Crystal & Symmetry & Method & Mean atomic volume [Å³ per atom] & expt. \\
\hline
Sr2Si3O8 & No. 14 & DFT-HSE06 & 14.8 & - \\
TaPd2 & No. 71 & DFT (LDA) & 14.9 & volume 15.36 Å³/atom (diffraction) \\
Hf3WC4 & No. 166 & DFT-r2SCAN & 11.8 & - \\
LiAu14Zn10In3 & No. 146 & DFT-r2SCAN & 16.8 & - \\
Ag3Zr2O6 & No. 193 & DFT-r2SCAN & 17.2 & - \\
Hf2ZrSi2 & No. 127 & DFT-r2SCAN & 18.2 & - \\
Ba8Cu4(AsO4)7(PO4) & No. 6 & r²SCAN+U & 17.1 & - \\
HfMn26Co27 & No. 221 & DFT-r2SCAN & 11.6 & - \\